DFT results

1. zinc-blende CdTe (F-43m): PET-OMat-S+D3(BJ) (machine-learned potential) volume 35 Å3/atom [experimental value: volume = 34.01 Å³/atom (diffraction)]
2. Sr2ZrTiO6 (I4/m), (100) surface, 5.6 Å film: DFT-PBEsol surface energy per unit area 1.0 J/m²